DFT results

compound	symmetry	method	result	experiment
BaPd2SnSb	P4/nmm	r²SCAN	PDOS(EF) of barium 5d orbitals per eV per atom of Ba 0.49; PDOS(EF) of palladium 4d orbitals per eV per atom of Pd 0.31; PDOS(EF) of tin 5s orbitals per eV per atom of Sn 0.071; PDOS(EF) of tin 5p orbitals per eV per atom of Sn 0.44; PDOS(EF) of antimony 5s orbitals per eV per atom of Sb 0.030; PDOS(EF) of antimony 5p orbitals per eV per atom of Sb 0.66	-
NaSr2ReO6	P21/c, #14	r²SCAN	conduction-band effective mass 1.60 m₀	-
Th2S5	Pbcn, #60	r²SCAN	c-axis electron effective mass 0.43 m₀; electron effective mass me* along the a direction 0.43 m₀; me*[010] 7.2 m₀	-
NaGe2VO6	C2/c	r2SCAN+U	TN 13 K; MFA critical temperature Tc 22 K; Curie-Weiss temperature θCW -16 K; spin-wave bandwidth 6.5 meV; fastest spin-wave speed 2.0 km s⁻¹	Néel temperature = 18 K (from the magnetic susceptibility, on a powder), Curie-Weiss temperature = -39 K (give or take 5, from the magnetic susceptibility, on a powder)